crystal & symmetry & system & expt. & theory & remark & result \\
\hline
AuBr$_2$Cs$_3$ & I4/mmm & - & - & PBEsol & - & lowest ω$_{opt}$(Γ) (< 0 if imaginary) 16.48 cm⁻¹ \\
cubic barium zirconate & Pm-3m & ε_[001] = -2%, uniaxial & unstrained BaZrO3 (Pm-3m): electronic permittivity 4 & r2SCAN & - & lowest ω$_{opt}$(Γ) (< 0 if imaginary) 97.71 cm⁻¹; mean high-frequency relative permittivity 4.484; direction-averaged n(0) 2.118; birefringence n$_∥$ − n$_⊥$ relative to the optic axis 0.009 \\
RbVCl6 & F-43m & - & - & PBEsol & without LO-TO splitting & highest Γ-point phonon frequency 341 cm⁻¹ \\
GaZn$_2$Zr & I4/mmm & - & - & r2SCAN-L & - & density of states N(E) averaged over approximately E$_F$ ± 0.2 eV 0.577 states/eV per atom; mean magnitude of the group velocity on the Fermi surface 5.311 10⁵ m/s \\
AsNb$_4$P$_3$ & Pmm2 & ε$_{biax}$ = -3% in the (001) plane & - & PET-MAD-S 1.6 (machine-learned potential) & - & strain energy E$_s$ 29.79 meV atom⁻¹; average in-plane normal stress (+ tensile, − compressive) -10.22 GPa \\
AlN$_2$Sc & R3m & +3% biaxial strain parallel to (0001), zero out-of-plane strain & - & BEEF-vdW & - & computed direct band gap 3.177 eV \\
CNNbV & P-6m2 & - & - & optB88-vdW & - & density of states N(E) averaged over approximately E$_F$ ± 0.2 eV 0.608 states/eV per atom; DOS spin polarization near E$_F$ 25.07 %; maximum local spin moment 0.479 μB \\
GaLiO$_4$Zn$_2$ & I-42m & using the LiZn$_2$AlO$_4$ cell parameters & - & TM & - & computed direct band gap 1.832 eV \\
C$_3$Pb$_2$Sn$_3$ & R3m & - & - & PBEsol & - & average volume per atom 21.4 Å³ per atom \\
HfIr$_2$Ti & Imma & - & - & r2SCAN+SOC & - & formation enthalpy -0.95 eV per atom \\
RuZn$_3$ & P6$_3$/mmc & - & RuZn3 (I4/mmm): volume 13.80 Å³/atom (293 K, diffraction) & HSE03 & - & average volume per atom 13.7 Å³ per atom \\
CuGeSn & F-43m & - & - & LDA & - & average volume per atom 18.6 Å³ per atom \\
silica (SiO$_2$) & C222$_1$ & +4.5% axial strain along [001] at fixed cross-section & unstrained SiO2 (hexagonal, P3121): band gap 8.9 eV (direct) & TASK & doubtful: the cell's symmetry or starting geometry may have kept it from a lower structure & computed band gap 8.60 eV \\
I$_5$KNa$_4$ & R-3m & - & - & HSE06 & - & computed band gap 4.64 eV \\
CHfLa & Pmmn & - & - & r2SCAN & - & computed band gap 0.00 eV \\
LiLu$_2$O$_6$Ta & P2$_1$/c & - & - & vdW-DF & doubtful: it includes the strain energy of another functional's geometry & formation enthalpy -3.30 eV per atom \\
Fe3Al2Ge & P-3m1 & on the lattice of Fe3Al2Si & - & LDA (VWN) & - & computed band gap 0.00 eV \\
Al$_2$As$_3$In$_3$P$_2$ & R3m & ε$_{biax}$ = -1% in the (0001) plane & - & B3LYP & - & average volume per atom 25.7 Å³ per atom \\
OPb$_2$SnSr & P4/mmm & using the Ba$_2$SrSnO cell parameters & - & LDA & - & lowest ω$_{opt}$(Γ) (< 0 if imaginary) -112.1 cm⁻¹ \\
Li$_3$S$_4$Ta & P-43m & - & - & r2SCAN & doubtful & conduction-band effective mass 1.86 mₑ \\
MnPbTi & P6$_3$/mmc & - & - & MS-PBEl & doubtful & average volume per atom 18.8 Å³ per atom \\
CGeV$_2$ MAX phase & - & - & - & SevenNet-0 (machine-learned potential) & - & formation enthalpy -0.55 eV per atom \\
cubic MgCu3B & Pm-3m, No. 221 & - & - & r2SCAN & - & formation enthalpy 0.07 eV per atom \\
Al$_3$AsBP$_3$ & Pmm2 & - & - & GFN1-xTB (tight binding) & without LO-TO splitting & highest Γ-point phonon frequency 548 cm⁻¹ \\
SrCdCu2As2 & P-3m1 & - & - & PBEsol & - & second-order elastic constant C$_{33}$ 84.47 GPa; second-order elastic constant C$_{44}$ 18.11 GPa; VRH Poisson's ratio 0.356; v$_L$ (polycrystal) 3.906 km/s; polycrystalline transverse sound velocity 1.847 km/s; θ$_D$ from the mean sound velocity 231.7 K \\
Ba2N2H & C2/c & - & - & MVS & - & density of states N(E) averaged over approximately E$_F$ ± 0.2 eV 0.400 states/eV per atom \\
gamma′-tetranickel nitride & - & +2.4% biaxial strain parallel to (001), zero out-of-plane strain & - & HSE06 & - & lowest ω$_{opt}$(Γ) (< 0 if imaginary) 129.1 cm⁻¹ \\
Al3PAs2 & Imm2 & - & - & PET-OMat-S (machine-learned potential) & - & arithmetic mean of the Voigt and Reuss shear moduli 41.38 GPa; Young's modulus (Voigt–Reuss–Hill average) 104.1 GPa; VRH Poisson's ratio 0.258; Vickers hardness (empirical model) 6.248 GPa; v$_L$ (polycrystal) 6.293 km/s; polycrystalline transverse sound velocity 3.593 km/s \\
cubic SrF2 & Fm-3m & - & volume 16.26 Å³/atom (diffraction) & r2SCAN & - & average volume per atom 16.2 Å³ per atom \\
nitrosyl fluoride (NOF) & P2$_1$2$_1$2$_1$ & external pressure of 3 GPa & - & GW (G₀W₀@LDA) & doubtful: the cells may differ in a second way, such as a distortion that only some of them made, so their differences needn't come from the stated change & computed band gap 4.92 eV \\
CaNZn & P4$_2$/mmc & - & - & PBEsol & - & formation enthalpy -0.44 eV per atom \\
C$_4$TaTi$_3$ & Cmmm & - & - & LDA & - & average volume per atom 10.0 Å³ per atom \\